Simulation summary

* Be1 Cd1 S1 Se1 [No. 156]: GGA-PBEsol hole effective mass (harmonic mean over directions) 0.447 m0, G_VRH 27.09 GPa, Young's modulus E in the Hill approximation 71.44 GPa, single-crystal elastic constant C11 94.02 GPa, single-crystal elastic constant C12 44.19 GPa
* Ti2VCN2 [I4/mmm]: GGA-PBEsol a-axis length 2.945 Å, cell length c 12.64 Å, density ρ 5.656 g/cc, mean nearest-neighbor separation 2.070 Å
* Hg1 S1 Se2 Zn2 [No. 119]: HSE06@PBE computed E_g (direct) 1.379 eV
* NiAs-type SnCu, (0001)-plane biaxial strain: +2.4%: GGA-PBEsol mean density of states in a window of roughly ±0.2 eV centred on E_F 0.322 states/eV per atom, mean Fermi speed 11.22 10⁵ m/s, Drude plasma energy ħω_p averaged over directions 8.154 eV, Drude ħω_p (ab-plane component) 8.461 eV, Drude plasma frequency for light polarized along c 7.501 eV, direction-averaged resistivity scaling figure of merit (ρ_0λ) 9.025 10⁻¹⁶ Ω m²
* fluorite-type CoSi2 [Fm-3m], at 4 GPa: r²SCAN volume 12.3 Å³/atom; vs observed: CoSi2 (Fm-3m) at ambient pressure: volume 12.87 Å³/atom (diffraction)
* Al1 Cu1 [No. 10]: GGA-PBEsol volume 13.2 Å³/atom; vs observed: Al1 Cu1 (C2/m): volume 14.03 Å³/atom (diffraction)
* rock-salt lanthanum monoselenide: r²SCAN+rVV10 mean density of states in a window of roughly ±0.2 eV centred on E_F 0.590 states/eV per atom, mean Fermi speed 7.007 10⁵ m/s
* Si2GeSn [Fmm2], -1.5% uniaxial strain along [010], other dimensions held: GGA-PBE computed energy gap 0.00 eV
* Al2 As1 P1 [No. 115]: GGA-PBEsol G_VRH 42.46 GPa, Young's modulus E in the Hill approximation 108.1 GPa, single-crystal elastic constant C11 144.9 GPa, single-crystal elastic constant C12 33.65 GPa, single-crystal elastic constant C13 60.24 GPa
* gold (Au) [No. 225], +3% (110) biaxial strain, out-of-plane dimension fixed: GGA-PBEsol EPC constant λ 0.233, electronic mean free path at T = 300 K 25.26 nm; vs observed: unstrained Au (Fm-3m): electron–phonon coupling constant 0.13 (femtosecond pump-probe reflectivity)
* MgCdS2 [P-4m2], +1% biaxial strain in the (001) plane: GW (G₀W₀@PBE) computed E_g (direct) 3.331 eV
* rock-salt cesium fluoride, (001)-plane biaxial strain: -1%: HSE06@PBE computed E_g (direct) 7.675 eV
* Ga1 N2 Y1 [No. 122]: HSE06@PBE computed energy gap 3.70 eV
* Al1 In3 P4 [No. 215]: GGA-PBEsol G_VRH 35.18 GPa, Young's modulus E in the Hill approximation 90.69 GPa, highest Gamma-point phonon wavenumber of the calculated cell 393.3 1/cm, ΔH_mix relative to InP (F-43m) and AlP (F-43m) 7.447 meV per atom, VRH Poisson's ratio 0.289, Vickers hardness H_V from an empirical formula 5.311 GPa
* CoOsAl2 [P4/mmm]: PET-OMAD-S (machine-learned potential) bulk modulus 209 GPa
* In1 N2 Sc1 [No. 156], (0001)-plane biaxial strain: -2%: GGA-PBEsol relative change in the (0001) interplanar spacing 2.456 %
* Be1 S2 Zn1 [No. 115]: PET-OMat-S (machine-learned potential) (remark: without LO-TO splitting) maximum zone-center phonon frequency (no LO-TO splitting) 551 1/cm
* wurtzite aluminum nitride [No. 186], +2% (0001) biaxial strain, out-of-plane dimension fixed: r²SCAN hole effective mass (harmonic mean over directions) 0.664 m0, E_strained − E_unstrained 13.28 meV per atom, mean in-plane stress σ_∥ (positive = tensile) 10.12 GPa
* rhombohedral aluminum carbide, (0001)-plane biaxial strain: -1.6%: PET-OMat-S (machine-learned potential) volume 11.3 Å³/atom; vs observed: unstrained Al4C3 (R-3m): volume 11.42 Å³/atom (diffraction)
* TiPt2 [Cmmm], on the lattice of TiAl2: GGA-PBEsol mean nearest-neighbor separation 2.748 Å, average distance from the Pt site to its 12 nearest neighbors 2.800 Å
* zinc-blende aluminum phosphide [No. 216], under 4 GPa: WC computed E_g (direct) 3.503 eV; vs observed: AlP (zincblende, F-43m) at ambient pressure: smallest direct gap 3.62 eV (300 K, excitonic gap, photoluminescence)
* lead(II) sulfide (PbS) [No. 225], same cell size and shape as PbSe: GGA-PBE bulk modulus 33 GPa; vs observed: unstrained PbS (Fm-3m): bulk modulus 52.9 GPa
* HgS [P63mc]: PET-OMAD-S (machine-learned potential) bulk modulus 59 GPa; vs observed: HgS (cinnabar, P3121): bulk modulus 19.4 GPa (powder, compressibility data)
* Be [P63/mmc], +1.5% biaxial strain in the (10-10) plane, other dimensions held: GGA-PBEsol EPC constant λ 0.173, electronic mean free path at T = 300 K 56.58 nm; vs observed: unstrained Be (P63/mmc): electron–phonon coupling constant 0.23 (by McMillan's formula, from measured Tc with mu* = 0.13)
* sphalerite-type cadmium selenide, under 1.5 GPa: r²SCAN volume 28.0 Å³/atom; vs observed: CdSe (P63mc) at ambient pressure: volume 28.05 Å³/atom (diffraction)
* wurtzite GeC [P63mc]: HSE computed energy gap 3.26 eV
* face-centered cubic lead, under 1 GPa: PET-OMAD-S (machine-learned potential) G_VRH 9.00 GPa, Young's modulus E in the Hill approximation 25.27 GPa, single-crystal elastic constant C11 49.81 GPa, single-crystal elastic constant C12 40.91 GPa, single-crystal elastic constant C44 14.38 GPa, VRH Poisson's ratio 0.404; vs observed: Pb (Fm-3m) at ambient pressure: Young's modulus 16 GPa, C11 49.5 GPa (single crystal, 298 K, adiabatic), C44 14.9 GPa (single crystal, 300 K), Poisson's ratio 0.43 (isotropic); Pb (cubic, Fm-3m) at ambient pressure: C12 42 GPa (single crystal, 298 K, adiabatic); Pb (fcc, Fm-3m) at ambient pressure: shear modulus 5.39 GPa
* ZrOs2 [P63/mmc]: GGA-PBEsol mean density of states in a window of roughly ±0.4 eV centred on E_F 0.888 states/eV per atom, G_VRH 97.43 GPa, Young's modulus E in the Hill approximation 262.8 GPa, single-crystal elastic constant C11 443.4 GPa, single-crystal elastic constant C12 225.2 GPa, single-crystal elastic constant C13 211.1 GPa
* wakefieldite (yttrium orthovanadate): GGA-PBEsol (remark: without LO-TO splitting) maximum zone-center phonon frequency (no LO-TO splitting) 900 1/cm; vs observed: highest zone-centre phonon 891 cm⁻¹ (powder, FT-Raman)
* Cd2 Se1 Te2 Zn1 [No. 119]: Stillinger-Weber (force field) G_VRH 22.58 GPa, Young's modulus E in the Hill approximation 58.69 GPa, single-crystal elastic constant C11 82.44 GPa, single-crystal elastic constant C12 28.01 GPa, single-crystal elastic constant C13 36.23 GPa, single-crystal elastic constant C33 72.96 GPa
* ZnGeN2 [R-3m]: WC hole effective mass (harmonic mean over directions) 0.623 m0
* anatase-type zirconium dioxide: PET-OMAD-S (machine-learned potential) volume 14.2 Å³/atom; vs observed: ZrO2 (P21/c): volume 11.70 Å³/atom (diffraction)